Simulation summary

* perovskite-type Sc3BIn: PET-OMAD-S (machine-learned potential) volume per atom 19.9 Å³/atom; vs measured: volume 18.96 Å³/atom (diffraction)
* RuWN [P4/nmm]: PET-MAD-S 1.6 (machine-learned potential) volume per atom 11.5 Å³/atom